r²SCAN predicts that Ti₆AgSe₈ in R3̄ has a volume per atom of 22.0 Å3/atom.

LDA predicts that FeCoAl in P3m1 has an average DOS within approximately ±0.2 eV of the Fermi level of 0.650 states/eV per atom, a spin polarisation in the vicinity of the Fermi level of 22.30 % and a maximum site-projected spin moment of 2.439 Bohr magnetons.

r²SCAN gives TaNb₃C₂N₂ in P3m1 an average DOS within approximately ±0.2 eV of the Fermi level of 0.491 states/eV per atom.

r²SCAN predicts that B2 HfIr in Pm3̄m has a ΔH_f of -0.98 eV/atom. As measured, HfIr (phase not stated) has a formation enthalpy of -196.1 kJ/mol (crystal structure not reported).

PBEsol gives LiBi₂NbO₆ in R3 (40% unlike-species pairs, R3 ordering) (remark: doubtful: a label or description may not fit the structure that was computed) a median optical excitation energy of 5.482 eV and a relative energy vs. the R3 ordering with 71% heteroatomic pairs of 68.53 meV atom⁻¹.

PBEsol predicts that CeLi2Zn3 in P6/mmm has a spin polarisation in the vicinity of the Fermi level of 55.90 % and a maximum site-projected spin moment of 0.741 Bohr magnetons.

PBEsol predicts that Ba₅YC₆ in C2/m (remark: doubtful: the result may have an error that comes from the set-up or the analysis) has a first-shell Ba bond distance (max.) of 3.153 Å.

PBEsol gives Pd₃Co₇ in C2/m a ⟨d⟩ from the Co site to its 12 NNs of 2.554 Å.

r²SCAN predicts that C₈H₃₂B₆CrO₂ in P2₁/c (P = 6 GPa) (remark: not the ground state; doubtful: the run may have ended in a false, metastable or unconverged electronic or spin state) has a total magnetic moment per atom of 0.04 μB per atom.

r²SCAN gives VPt in Pm3̄m (in the unit cell of TiPt) an average DOS within approximately ±0.2 eV of the Fermi level of 1.247 states/eV per atom, a ⟨v_F⟩ of 3.068 10⁵ m/s, a spin polarisation in the vicinity of the Fermi level of 50.21 % and a maximum site-projected spin moment of 2.173 Bohr magnetons.

MACE-MPA-0 (machine-learned potential) gives Y2TaNbN4O2 in Pm a ΔH_f of -1.93 eV/atom.

LDA predicts that GaAl2BSb4 in Imm2 has a computed band gap of 0.00 eV.

r²SCAN predicts that Y₂CoCrO₆ in R3̄ (remark: doubtful) has a volume per atom of 10.9 Å3/atom.

r²SCAN predicts that HfTe in I41md has a density of 10.86 g/cm^3, an average nearest-neighbor distance ⟨d_NN⟩ of 2.886 Å, a lattice constant a of 3.784 Å, a lattice parameter c of 13.07 Å and a ⟨d⟩ from the Te site to its 6 NNs of 2.888 Å.

HSE06 predicts that Gd₆UO₁₂ in R3̄ has a computed band gap of 3.41 eV.

HSE06 predicts that YScNb₂Si₂ in Ima2 has a computed band gap of 0.00 eV.

TASK gives C₂₄H₁₆ in P2₁ (P = 8 GPa) an average electron effective mass of 1.14 m_e.

LDA predicts that NaAc₂RuSe₆ in Fm3̄m (remark: not the ground state; doubtful: it includes the strain energy of another functional's geometry) has a ΔH_f of -0.94 eV/atom.

r2SCAN+rVV10 predicts that Pt₃Pd₄ in R3 has a computed band gap of 0.00 eV.

r²SCAN predicts that AgIn₅ in I4/mcm (P = 1 GPa) (remark: doubtful) has an average DOS within approximately ±0.4 eV of the Fermi level of 0.345 states/eV per atom.

N12 predicts that C4H3N3 in Pc (remark: doubtful) has an average electron effective mass of 3.48 m_e.

HSE06 gives Ta₄Nb₅ in P3̄m1 (remark: without LO-TO splitting) a maximum zone-center phonon frequency (no LO-TO splitting) of 199 1/cm.

r2SCAN+rVV10 gives rocksalt stannous selenide in Fm3̄m (Pmmn before relaxation) an elastic Debye temperature θ_D of 257.3 K. Experimentally, SnSe (Pnma) has a Debye temperature of 141 K (from elastic constants, ultrasonic pulse echo).

PBEsol predicts that LaPt₄NiGa₂ in R3̄m has a ΔH_f of -0.67 eV/atom.

PBEsol gives CdSnO₂Br₂ in P4mm (remark: doubtful: it includes the strain energy of another functional's geometry) a ΔH_f of -0.91 eV/atom.

HSE06 gives LuGaH₄F₂ in I4/mmm a ΔH_f of -1.19 eV/atom.

r²SCAN predicts that Sr₂MgSe₃ in Immm has a volume per atom of 27.5 Å3/atom.

RPA@PBEsol predicts that Na₂MgH₄ in I4/mmm (remark: doubtful: it includes the strain energy of another functional's geometry) has a ΔH_f of -0.27 eV/atom.

r²SCAN gives Co2Ni3Pd3 in P2/m (-2% uniaxial strain along [010]) a total magnetic moment per atom of 0.89 μB per atom.

HLE16 gives corundum-type diindium trioxide in R3̄c (shear strain of +4.5% between the [11̄00] and [112̄0] directions) a computed band gap of 2.16 eV. When unstrained In2O3 (rhombohedral (corundum-type), from the matched diffraction card and hexagonal indexing, R-3c) is measured, the optical gap is 3.08 eV (powder, UV-visible absorption).

r²SCAN predicts that PdSn₃ in Pmmn (+0.5% (001) biaxial strain) has a volume per atom of 23.5 Å3/atom. When unstrained PdSn3 (Cmce) is measured, the volume is 22.45 Å³/atom (diffraction).

PBEsol gives Sc₂Au₂Cd₃ in R3̄m (-2.4% (0001) biaxial strain) an average DOS within approximately ±0.2 eV of the Fermi level of 0.448 states/eV per atom, an E(ε) − E(0) of 15.23 meV atom⁻¹ and an average of the two in-plane principal stresses (tension taken as positive) of -5.035 GPa.